Formula; Space group; Case; Theory; Remark; Result; experiment
Al6PSb5; P3m1; -; sX-LDA; -; theoretical E_gap 0.37 eV; -
SnGe; Pmma; at 6 GPa; GGA-PBEsol; -; volume per atom 26.0 Å³/atom; -
LuAgZn2; R-3m; fixed LaAgZn2 cell; HSE; -; theoretical E_gap 0.00 eV; -
Ga4SbAsBi2; I-4; -; MGGAC; -; electron effective mass m* 0.03 m₀; -
CaAg2GaGe; I4mm; -; MACE-MPA-0 (machine-learned potential); -; "single-crystal elastic constant C44 22.54 GPa; Voigt-Reuss-Hill Poisson ratio ν_VRH 0.342; longitudinal sound speed in the polycrystalline material 3.596 km/s; isotropic aggregate VS 1.764 km/s; θD from elastic constants 213.3 K"; -
MgTi2C; P6_3/mmc; -; r²SCAN; -; ΔEf -0.57 eV per atom; -
LaTi2NiPd; I4mm; -; r²SCAN; -; volume per atom 19.5 Å³/atom; -
Mg5HgO6; P2/m; -; mBJ; -; electron effective mass m* 0.46 m₀; -
TiNb3; Fm-3m; -; MACE-MPA-0 (machine-learned potential); without LO-TO splitting; top zone-centre optical mode 210 cm^-1; -
MgCd2As2; P-3m1; -; TASK; -; theoretical direct band gap 1.158 eV; -
Cd2Zn2STe3; P3m1; -; LDA+U; -; volume per atom 27.9 Å³/atom; -
CoInSi; P21/m; +1% biaxial strain in the (010) plane; HSE; without LO-TO splitting; top zone-centre optical mode 404 cm^-1; -
PdAuNiSn2; P3m1; -; HISS; -; DOS within ~0.2 eV of EF 0.245 states/eV per atom; -
Cd3Zn4Se7; R3m; -; SevenNet-l3i5 (machine-learned potential); -; frequency of the lowest Γ-point optical mode (negative values denote imaginary frequencies) 20.47 cm^-1; -
Zn2SnGeP4; I-4; -; r²SCAN+rVV10; -; ΔEf -0.27 eV per atom; -
sodium (Na); Im-3m; -; rVV10; -; volume per atom 34.6 Å³/atom; volume = 39.49 Å³/atom (293 K, diffraction)